Simulation summary

La$_{2}$AuAs$_{2}$O (C2/m, No. 12) | r2SCAN (remark: elastically unstable) | stiffness matrix element C$_{44}$ 21.3 GPa | stiffness matrix element C$_{55}$ 25.4 GPa | stiffness matrix element C$_{66}$ 15.4 GPa | stiffness matrix element C$_{15}$ -14.9 GPa | stiffness matrix element C$_{25}$ 1.1 GPa | stiffness matrix element C$_{35}$ 0.7 GPa
Na$_{2}$SrGeI$_{6}$ (R3, No. 146) | r2SCAN+rVV10 | modulus of the germanium nuclear quadrupole coupling e²Qq/h 0.217 MHz | highest NQR transition frequency for Ge 0.036 MHz
K3NpO4(O2)2 (P21/c) | HSE06 | calculated min. direct gap 2.53 eV | calculated E$_{g}$^SOC 2.48 eV
W$_{2}$Cr$_{4}$Al$_{3}$C$_{3}$ (C2/c, No. 15) | r2SCAN | Cr–C nearest-neighbor distance 1.98 Å | W–C nearest-neighbor distance 2.06 Å | Cr–Al nearest-neighbor distance 2.65 Å
Fe3GaAl2 (Pmmm) | r2SCAN | Drude plasma energy ħΩ_p 2.91 eV | v$_{F}$,rms 4.34 ×10⁵ m/s | ρλ 26.3 ×10⁻¹⁶ Ω m² | smallest intraband plasma frequency 2.80 eV | largest principal plasma frequency 2.97 eV | ρλ product along the best axis 23.9 ×10⁻¹⁶ Ω m²
NdB$_{6}$ (neodymium hexaboride) (Pm$\bar{3}$m, No. 221) | r2SCAN | atomic volume 10.1 A^3/atom; vs expt.: volume = 10.05 Å³/atom (diffraction)
K$_{3}$LiZr$_{3}$S$_{8}$ (R$\bar{3}$m, No. 166) | r2SCAN | calculated bandgap 1.25 eV
ScCoGe (P4/nmm, No. 129) | r2SCAN | n(Sc 3d) per atom summed over filled states 1.9 | scandium 3d band centre (filled states only, Fermi level at zero) -2.06 eV | n(Co 3d) per atom summed over filled states 7.9 | cobalt 3d band centre (filled states only, Fermi level at zero) -2.14 eV | n(Ge 4s) per atom summed over filled states 1.4 | germanium 4s band centre (filled states only, Fermi level at zero) -9.28 eV
NaNpI$_{4}$ (C2/m, No. 12) | r2SCAN+rVV10 | main component V$_{zz}$ of the EFG tensor at Na 0.41 ×10²¹ V/m² | Na quadrupolar asymmetry parameter η$_{Q}$ 0.14 | modulus of the sodium nuclear quadrupole coupling e²Qq/h 1.04 MHz | highest NQR transition frequency for Na 0.522 MHz
KPaUO$_{6}$ (Imma, No. 74) | HSE06 | calculated bandgap 3.79 eV
RbBa$_{2}$PuBr$_{8}$ (Pmmm, No. 47) | r2SCAN+rVV10 | electron effective mass along a 17 mₑ
Pt2TiAl (Pmmn) | r2SCAN | Pt 5d PDOS at E$_{F}$ (states/eV/Pt atom) 0.28 | Ti 3d PDOS at E$_{F}$ (states/eV/Ti atom) 1.21 | Al 3p PDOS at E$_{F}$ (states/eV/Al atom) 0.32
BaAuAl6 (P4/mmm) | r2SCAN | reflectivity (450 nm) 58 % | reflectivity (550 nm) 53 % | reflectivity (633 nm) 50 % | reflectivity (650 nm) 49 %
CaLaCuTe$_{3}$ (Cmcm, No. 63) | r2SCAN+rVV10 | Cu–Te nearest-neighbor distance 2.63 Å | La–Te nearest-neighbor distance 3.17 Å | Ca–Te nearest-neighbor distance 3.22 Å
SrAg4In4 (I4/m) | r2SCAN | unscreened Drude plasma frequency ħω_p 4.80 eV | smallest principal value of unscreened ħω_p 4.22 eV | first (lowest) plasmon energy 10.65 eV | plasmonic quality factor −ε$_{1}$/ε$_{2}$ at 633 nm 0.54 | total solar absorptance of an opaque surface 28 % | visible light transmission (VLT) through a 10 nm film 16 %
Sr$_{2}$Pt$_{2}$Al (C2/c, No. 15) | r2SCAN | electronic density of states at the Fermi level N(E$_{F}$) 0.27 per eV per atom
V3CrRh (C2/m) | r2SCAN | average volume of vanadium atoms by Bader partitioning 11.3 Å³ | average volume of chromium atoms by Bader partitioning 13.3 Å³ | average volume of rhodium atoms by Bader partitioning 18.3 Å³
Ba2V2O7 (C2/m) | r2SCAN shifted to the HSE06 gap | photon energy hν at the 1 per micron onset of direct absorption 5.04 eV | calculated absorption onset relative to the band gap 0.16 eV | photon energy hν at the 10 per micron onset of direct absorption 5.12 eV | optical absorption coefficient for vertical transitions at a wavelength of 589 nm 0.00 per μm | ideal PCE at 0.5 μm absorber thickness (direct transitions only) 0.0 %
Tl2YbP4O12 (I-4) | r2SCAN | atomic volume 14.9 A^3/atom
Cs$_{2}$SeBr$_{2}$Cl$_{4}$ (I4/mmm, No. 139) | HSE06 | calculated min. direct gap 3.12 eV | calculated E$_{g}$^SOC 2.68 eV
MoNi$_{6}$Zn (P4/mmm, No. 123) | r2SCAN | unscreened Drude plasma frequency ħω_p 2.17 eV | smallest principal value of unscreened ħω_p 2.04 eV | first (lowest) plasmon energy 11.32 eV | plasmonic quality factor −ε$_{1}$/ε$_{2}$ at 633 nm 0.26 | total solar absorptance of an opaque surface 32 % | visible light transmission (VLT) through a 10 nm film 11 %
SrCu$_{5}$P$_{3}$ (Cmcm, No. 63) | r2SCAN | CIE L* 67 | color coordinate a* -2 | CIELAB b* -6 | C*$_{ab}$ 7
ScHf$_{2}$Ni$_{2}$ (P4/mbm, No. 127) | r2SCAN | n(Sc 3d) per atom summed over filled states 1.8 | scandium 3d band centre (filled states only, Fermi level at zero) -1.51 eV | n(Hf 5d) per atom summed over filled states 3.2 | hafnium 5d band centre (filled states only, Fermi level at zero) -2.11 eV | n(Ni 3d) per atom summed over filled states 8.8 | nickel 3d band centre (filled states only, Fermi level at zero) -2.32 eV
C$_{2}$H$_{8}$Hg$_{3}$NSb$_{3}$Se$_{8}$ (Aem2, No. 39) | r2SCAN+rVV10 | electron effective mass along the c axis 0.74 mₑ | electron m* (∥ b) 0.99 mₑ | electron effective mass along a 1.1 mₑ
Mg$_{3}$Cu (Pnma, No. 62) | r2SCAN | atomic volume 19.4 A^3/atom
La$_{2}$Pd$_{6}$Zn (P$\bar{3}$m1, No. 164) | r2SCAN | interband part of Im ε(ω) at a photon energy of 0.5 eV 15 | interband part of Im ε(ω) at a photon energy of 0.75 eV 13 | interband part of Im ε(ω) at a photon energy of 1 eV 21 | interband part of Im ε(ω) at a photon energy of 1.25 eV 20 | interband part of Im ε(ω) at a photon energy of 1.5 eV 20 | interband part of Im ε(ω) at a photon energy of 2 eV 20
LaB$_{2}$C$_{2}$ (I4/mcm, No. 140) | r2SCAN | carbon 2p band centre (filled states only, Fermi level at zero) -5.01 eV
Ca$_{2}$In$_{2}$O$_{5}$ (Pnma, No. 62) | r2SCAN | hole effective mass along the a axis 0.66 mₑ | hole mass parallel to the c-axis 1.1 mₑ
ordered Sn$_{0.5}$Ge$_{0.5}$Cl$_{2}$ (C2/m, No. 12) | r2SCAN+rVV10 | density of states effective mass of holes 8.6 mₑ | effective density of states for holes at room temperature 6.3e+20 cm⁻³ | splitting of the top two valence bands 0.14 eV
Cs$_{3}$RbRe$_{2}$O$_{8}$ (C2/m, No. 12) | r2SCAN | average volume of cesium atoms by Bader partitioning 36.9 Å³ | average volume of rubidium atoms by Bader partitioning 25.0 Å³ | average volume of rhenium atoms by Bader partitioning 14.1 Å³ | average volume of oxygen atoms by Bader partitioning 19.2 Å³
CuAu$_{2}$Br$_{6}$ (P2$_{1}$/c, No. 14) | r2SCAN+rVV10 | atomic volume 26.9 A^3/atom
Ga2VMoO6 (C2/c) | r2SCAN+U | stiffness matrix element C$_{44}$ 46.3 GPa | stiffness matrix element C$_{55}$ 42.7 GPa | stiffness matrix element C$_{66}$ 74.5 GPa | stiffness matrix element C$_{15}$ 15.6 GPa | stiffness matrix element C$_{25}$ 3.4 GPa | stiffness matrix element C$_{35}$ 4.0 GPa